DFT results

CuAlSe2 (space group P42/m, no. 84), +2.25% (001) biaxial strain / r²SCAN (remark: doubtful: two programs disagree under PBEsol) / lowest optical phonon frequency at Γ (imaginary shown as negative) 52.66 cm-1
SnCdS2 (space group C2, no. 5) / r²SCAN (remark: doubtful: it relaxed to a cell whose proportions differ from the given one's by over 8%) / volume per atom 25.6 Å³/atom
Mg2Al2S3Te2 (space group P-3m1, no. 164) / MACE-MPA-0+D3(BJ) (machine-learned potential) / Hill-averaged shear modulus G_H 19.03 GPa / Hill-averaged Young's modulus 49.27 GPa / elastic stiffness constant C11 87.58 GPa / elastic stiffness constant C12 34.39 GPa / elastic stiffness constant C13 15.11 GPa / elastic stiffness constant C33 64.27 GPa
In2Ga2TiN5 (space group R3m) / GGA-PBEsol / density of states N(E) averaged over approximately E_F ± 0.2 eV 0.261 states/eV per atom / DOS spin polarization near E_F -3.24 % / maximum site-projected spin moment 0.312 Bohr magnetons
LaPdZnGe2 (space group I-4m2), -2% biaxial strain in the (110) plane / PET-MAD-S 1.6 (machine-learned potential) / volume per atom 18.8 Å³/atom
ordered MgInBr2.5Cl0.5 (space group I4/mmm, no. 139) / GGA-PBEsol / incompressibility 32 GPa
Ac4AsPH4Br2 (space group C2/m) / GGA-PBEsol / theoretical electronic band gap 1.26 eV
ScGaAlN3 (space group Imm2, no. 44), at a pressure of 7.5 GPa / DD-r2SCANH / theoretical electronic band gap 3.22 eV
SiO2 (space group P21), at 16 GPa / HISS / theoretical E_g^dir 9.165 eV; vs experimental value: SiO2 (P42/mnm) at ambient pressure: optical gap 8.75 eV (single crystal, 290 K, optical absorption threshold)
ordered In0.6Ga0.2Al0.2P (space group R3m, no. 160) / PBE0+SOC / theoretical E_g^dir 2.184 eV
AgNbMoAl (space group P4mm, no. 99) / MACE-MPA-0 (machine-learned potential) / Hill-averaged shear modulus G_H 44.25 GPa / Hill-averaged Young's modulus 116.7 GPa / elastic stiffness constant C11 164.5 GPa / elastic stiffness constant C12 105.9 GPa / elastic stiffness constant C13 72.07 GPa / elastic stiffness constant C33 144.6 GPa
TiIrAgAl6 (space group P4mm) / PET-OMat-S (machine-learned potential) (remark: without LO-TO splitting) / top zone-centre optical mode 371 cm-1
β-Ti3Au / EAM (force field) / volume per atom 18.4 Å³/atom; vs experimental value: volume 16.54 Å³/atom (diffraction)
Ag2SnPbBr6 (space group Cm, no. 8), -1% (001) biaxial strain / GGA-PBEsol (remark: without LO-TO splitting) / top zone-centre optical mode 159 cm-1
SrTiO3 (space group P21/m), -3% uniaxial strain along [001] / HLE16 / average high-frequency dielectric constant 3.249 / mean long-wavelength refractive index 1.803; vs experimental value: unstrained SrTiO3 (Pm-3m): electronic permittivity 6.1 (from refractive index squared); unstrained SrTiO3 (cubic perovskite, Pm-3m): refractive index 2.38 (single crystal, n0)
rutile IrO2, ε_[100] = +2%, uniaxial / r²SCAN (remark: without LO-TO splitting) / top zone-centre optical mode 748 cm-1; vs experimental value: unstrained IrO2 (rutile, P42/mnm): highest zone-centre phonon 752 cm⁻¹ (Raman scattering)
Ag4CuAu3Bi4 (space group I-42m, no. 121), using the Ag4CuAu3Sb4 cell parameters / r²SCAN / density of states N(E) averaged over approximately E_F ± 0.4 eV 0.294 states/eV per atom
Al2SiTe (space group I-42d, no. 122) / TASK / harmonic average of the effective mass of holes over crystal directions 0.305 m_e
ordered Ga0.875Al0.125 (space group Fm-3m, no. 225) / PET-MAD-S 1.6 (machine-learned potential) / Hill-averaged shear modulus G_H 2.72 GPa / Hill-averaged Young's modulus 8.03 GPa / elastic stiffness constant C11 54.40 GPa / elastic stiffness constant C12 52.12 GPa / elastic stiffness constant C44 4.81 GPa / ν (Hill average) 0.475
brownmillerite Sr2In2O5 (space group Ima2, no. 46), ε_[001] = +2%, uniaxial / GGA-PBEsol (remark: without LO-TO splitting) / top zone-centre optical mode 647 cm-1
K2PbGeBr6 (space group R3, no. 146) / PBEsol+D3 / theoretical electronic band gap 2.11 eV
FrBiBr6 (space group R-3) / GGA-PBEsol / volume per atom 35.3 Å³/atom
Ga3AlP2As2 (space group Pmm2), at 1.5 GPa / GGA-PBEsol (remark: doubtful) / average high-frequency dielectric constant 10.95 / mean long-wavelength refractive index 3.309
FrCs2I3Cl6 (space group C2/m, no. 12) / HSE / enthalpy of mixing ΔH_mix from the R-3m end members FrICl2 and CsICl2 0.115 meV/atom
Cu2CdSnS2Te2 (space group Fmm2, no. 42), at a pressure of 0.5 GPa / PET-OMat-S (machine-learned potential) / lowest optical phonon frequency at Γ (imaginary shown as negative) 43.94 cm-1
Sr3Sn2O7 (space group Cmmm, no. 65) / r2SCAN+rVV10 / harmonic average of the effective mass of holes over crystal directions 1.049 m_e
KLaHf2O6 (space group P4/mmm) / HSE / theoretical electronic band gap 4.98 eV
LaInN (space group P4/nmm) / GGA-PBEsol (remark: without LO-TO splitting) / top zone-centre optical mode 479 cm-1
ZnTa3B8 (space group P6/mmm, no. 191) / GGA-PBEsol / density of states N(E) averaged over approximately E_F ± 0.4 eV 0.234 states/eV per atom
PdPtF6 (space group R-3, no. 148), ε_[0001] = +1%, uniaxial / GGA-PBEsol / volume per atom 13.4 Å³/atom; vs experimental value: unstrained PdPtF6 (R-3): volume 13.11 Å³/atom (diffraction)
Zr2Cd3 (space group P4/nmm, no. 129), using the Zr2Au3 cell parameters / r2SCAN+SOC / theoretical electronic band gap 0.00 eV
ordered BaS0.25Se0.75 (space group Pmmm, no. 47) / PET-MAD-S 1.6+D3(BJ) (machine-learned potential) / ΔH_f -2.46 eV atom⁻¹